Simulation summary

At the r²SCAN level, ordered MnVSe1.5S1.5 in No. 6 shows a calculated band gap Eg of 0.00 eV.

According to HSE06, hexagonal WO3 in P6/mmm (+3.38% shear strain between [1-100] and [0001]) has a calculated band gap Eg of 1.70 eV. Experiment gives WO3 (hexagonal, P6/mmm) a band gap of 2.74 eV (nanostructure, UV-vis diffuse reflectance).

At the HSE06 level, CsSrBi in No. 129 (at 2 gigapascals) shows a calculated band gap Eg of 1.63 eV.

According to HSE06+D3(BJ), C14H8N2 in No. 4 (remark: doubtful: this method may have relaxed the cell to another structure than the given one) has a calculated band gap Eg of 3.45 eV.